{"compound": "Ca3Hf2O7", "space_group": "Cmc21, #36", "system": "ion: Mn2+", "method": "a hybrid's calculation of manganese's light (HSE06 ΔSCF on r2SCAN+U's structure, scaled to measurement)", "Mn²⁺ emission energy [eV]": 2.06}